Computed values

compound & symmetry & case & functional & remark & result & experiment \\
\hline
Ba2PbSnH8 & P4mm & - & PET-MAD-S 1.6+D3(BJ) (machine-learned potential) & - & volume 15.3 Å³/atom & - \\
Ta3Al3C5 & P63/mmc & - & PET-OMat-S (machine-learned potential) & - & shear modulus (Hill average) 127.6 GPa; Young's modulus (Hill average) 318.0 GPa; elastic constant C11 373.1 GPa; elastic constant C12 133.0 GPa; elastic constant C13 135.9 GPa; elastic constant C33 327.3 GPa & - \\
ordered Sb$_2$Se$_{0.5}$Te$_{2.5}$ & P1 & - & PBE+D3(BJ) & doubtful: it relaxed to a cell whose proportions differ from the given one's by over 8%; without LO-TO splitting & highest zone-center phonon frequency 174 cm-1 & - \\
vacancy-ordered double perovskite Rb$_2$SnCl$_6$ & - & - & PBEsol & - & volume 28.5 Å³/atom & volume = 28.94 Å³/atom (diffraction) \\
WCu & Cmme & - & PBEsol & - & volume 13.9 Å³/atom & - \\
wurtzite CdS & - & - & PBEsol & - & volume 24.8 Å³/atom & volume = 25.12 Å³/atom (diffraction) \\
CoCuCr$_4$O$_8$ & F-43m & - & MACE-MPA-0 (machine-learned potential) & not the ground state & volume 10.7 Å³/atom & - \\
ordered In$_{0.5}$Al$_{0.5}$P & P-4m2 & - & PBE & - & lattice constant a 4.043 Å; lattice constant c 5.733 Å; density 3.610 g/cm³; mean distance to the nearest neighbour 2.442 Å & - \\
ordered Ge$_{0.625}$Si$_{0.375}$ & P3m1 & -1.2% uniaxial strain along [0001] & PBEsol & - & lowest optical phonon at the zone centre (negative if imaginary) 49.05 cm⁻¹ & - \\
TiMoAl$_2$ & P3m1 & - & PET-MAD-S 1.6 (machine-learned potential) & without LO-TO splitting & highest zone-center phonon frequency 384 cm-1 & - \\
La$_2$AlAs$_3$ & P-6m2 & at 1.5 GPa & r2SCAN & - & computed band gap 0.00 eV & - \\
MoIrSi & F-43m & - & LDA & - & volume 16.1 Å³/atom & - \\
RbNbNCl & P-6m2 & - & PBEsol & - & volume 17.2 Å³/atom & - \\
Sc2RuFeO6 & C2/m & - & r2SCAN & - & mean distance from the Sc site to its first shell of neighbours 1.985 Å & - \\
BaCo$_2$As$_2$ & I4/mmm & - & PBEsol & - & net magnetic moment 0.16 μB/atom & - \\
KNaGeAs$_2$ & Ima2 & - & r2SCAN+D3(BJ) & doubtful: it includes the strain energy of another functional's geometry & formation energy -0.43 eV/atom & - \\
SrY2Si2 & P4mm & +1% uniaxial strain along [001] & PBE & - & energy relative to the unstrained cell 0.146 meV/atom; uniaxial stress, positive in tension 0.169 GPa & - \\
YZrNO$_2$ & Pmma & - & MACE-MPA-0 (machine-learned potential) & - & formation energy -2.50 eV/atom & - \\
AgCu$_2$Sb & R-3m & at 4.5 GPa & r2SCAN & - & volume 15.9 Å³/atom & - \\
ZnCdO2 & P4/mmm & - & r2SCAN & - & density of states at the Fermi level 0.012 states/eV per atom & - \\
InGa$_5$P$_6$ & Cm & +3% biaxial strain in the (001) plane & PBE0@PBE & - & computed smallest direct gap 2.151 eV & - \\
Al2Se3 & R3 & - & HSE03 & - & computed smallest direct gap 1.940 eV & Al2Se3 (defect wurtzite, P63mc): band gap = 3.1 eV (300 K) \\
ordered In$_{0.5}$Al$_{0.5}$MnSn & P4mm & spins alternating (001) planes & PBE & - & lattice constant a 4.296 Å; lattice constant c 6.400 Å; density 6.878 g/cm³; mean distance to the nearest neighbour 2.748 Å & - \\
InBeAs & P6$_3$/mmc & - & revPBE & - & density of states within about 0.2 eV of the Fermi level 0.228 states/eV per atom & - \\
ordered PbTe$_{0.5}$S$_{0.5}$ & P4/mmm & - & PBE & - & lattice constant a 4.469 Å; lattice constant c 6.319 Å; density 7.552 g/cm³; mean distance to the nearest neighbour 3.160 Å; shortest distance from S to its first shell of neighbours 3.160 Å; longest distance from S to its first shell of neighbours 3.160 Å & - \\
ordered Mg$_{0.5}$Zn$_{0.5}$H$_2$O$_2$ & P2/m & - & PBE+D3(BJ) & - & formation energy -1.49 eV/atom & - \\
Cu$_3$Te$_2$ & P4mm & +1.5% biaxial strain in the (001) plane & PET-OMat-S (machine-learned potential) & - & volume 20.1 Å³/atom & - \\
Nb$_4$CN$_3$ & P3m1 & - & PET-MAD-S 1.6 (machine-learned potential) & - & bulk modulus 211 GPa & - \\
Zn3S2Se & C222 & -1.2% uniaxial strain along [010] & PET-MAD-S 1.6+D3(BJ) (machine-learned potential) & - & volume 18.2 Å³/atom & - \\
NaAuHg & P-6m2 & - & SevenNet-0 (machine-learned potential) & - & volume 23.2 Å³/atom & - \\
ordered Ba$_{0.5}$Sr$_{0.5}$TiO$_3$ & P4/mmm & - & PBE & - & formation energy -3.12 eV/atom & - \\
β-HGaO$_2$ & Pmn2$_1$ & - & PBE & - & mean electron effective mass 0.28 m_e & - \\